First-principles data

* InGa3Al4As8 (space group Pm), neutral As vacancy (site 6 of 8), 64-atom cell: DFT (r2SCAN) computed widest gap near the Fermi level 0.532 eV, computed gap between filled and empty levels 0.000 eV
* MgCdZn3Te5 (space group Cm, monoclinic): DFT (r2SCAN) formation energy -0.65 eV per atom
* Y2CoNi3Si4 (space group P-4m2, tetragonal): DFT (PBEsol) computed band gap 0.00 eV
* La2YLuO6 (space group P21/c), Mg substituting for Lu, 1 in 4: r²SCAN+rVV10 net spin moment of the cell 0.954 μB, largest spin moment on one atom 0.079 μB
* Hf2PtSe3Te3, neutral vacant Hf site (Va_Hf) (next to 3 Se and 3 Te) in a sheet, cell size N_atoms = 27: DFT (r2SCAN) (remark: doubtful) work function 5.66 eV
* SnPbO3 (space group R-3, rhombohedral): r²SCAN+rVV10 volume 16.4 Å³ per atom; vs lab value: SnPbO3 (Fd-3m): volume 15.39 Å³/atom (diffraction)
* TiCo2Al2(11-20) slab (space group R3m, rhombohedral), 8.2 Å thin film: BLYP (remark: doubtful: it includes the strain energy of another functional's geometry) surface energy 0.88 J/m²
* Pd2ZnIn (space group Fm-3m), (110) surface, 11.1 Å film: DFT (LDA) surface energy 1.25 J/m²